compound & symmetry & case & functional & remark & result & measured \\
\hline
hafnium tungsten nitride HfWN2 & Pmm2 & substitutional C on the N site (next to 4 Hf and 2 W), 1/16 substitution & PBEsol & doubtful & density of states within about 0.4 eV of the Fermi energy 0.136 states/eV per atom & - \\
C15b MgCu4Sn & - & neutral Mg-on-Sn antisite defect, 24-site supercell & r²SCAN & - & mean radial displacement of the defect's first coordination shell (positive outward) -0.023 angstrom; largest atomic shift in the host crystal 0.038 angstrom & - \\
ScBiSb2Te6 & Cm & two-dimensional (2D) nanosheet, 2-layer-thick film & r2SCAN+rVV10 & doubtful & electron affinity χ 5.19 eV & - \\
α-Sr2CrO4 & I4/mmm & - & r²SCAN & - & volume per atom 12.9 Å3/atom & Sr2CrO4 (Pna21): volume 14.80 Å³/atom (diffraction) \\
Au-Ag-In compound AuAg12In3 & Pmmm & - & WC & - & density of states within about 0.4 eV of the Fermi energy 0.298 states/eV per atom & - \\
yttrium hafnium oxide Y2HfO5 & Cmcm & (001) slab, 10.9 Å thick film & PBE & - & mean NN distance 2.097 angstrom; film thickness (nucleus to nucleus) 8.945 angstrom; shortest interatomic distance 1.964 angstrom & - \\
Sn2Si3GeN8 & Pm & neutral Sn self-interstitial, 28-atom simulation cell, with respect to the elemental phases & PET-OMat-S (machine-learned potential) & - & defect formation energy 3.29 eV & - \\
Ag-Pd-Au-Sn compound AgPd2AuSn2 & P-3m1 & - & SevenNet-0 (machine-learned potential) & - & E_form -0.32 eV per atom & - \\
Si2CGe & P3m1 & substitutional B on the C site, 1/9 substitution & GFN1-xTB (tight binding) & - & density of states within about 0.4 eV of the Fermi energy 0.103 states/eV per atom & - \\
LaCo2As2 & I4/mmm & (101) surface, 3.8 Å film & PBE & - & mean NN distance 2.411 angstrom; film thickness (nucleus to nucleus) 2.831 angstrom; shortest interatomic distance 2.305 angstrom & - \\
alumina & - & thin film exposing the (0001) face, thickness ≈ 9 Å, Sc substituted for the outermost Al & PBEsol & - & mean NN distance 1.846 angstrom; thickness t measured between outermost atomic centres 7.804 angstrom; substituent–host NN distance in the slab 1.879 angstrom & - \\
alpha-silver gallium oxide & - & (10-10) slab, 3.5 Å thick film & r²SCAN & doubtful: it includes the strain energy of another functional's geometry & specific surface energy 1.89 J m⁻² & - \\
AlBN2 & - & thin film exposing the (11-20) face, around 9 Å thick, {110} surface in the parent cubic setting & PBE & - & electron affinity χ 2.57 eV & - \\
Ag-Al compound AgAl & R-3m & (11-20) slab, 8.8 Å thick film & PET-MAD-S 1.6 (machine-learned potential) & - & specific surface energy 1.07 J m⁻² & - \\
Sb2Se3 & - & neutral Se vacancy (3-fold site) in a sheet, 35-atom cell & HSE06@PBE & doubtful & ionization potential 4.99 eV & - \\
stishovite (silica) & - & neutral Si-site vacancy, 24-site supercell & AM05 & doubtful: the moment doesn't fit the electron count, so bands are partly filled on this k-mesh & total spin magnetic moment of the cell 3.038 μB; max. atomic spin moment ms 0.508 μB & - \\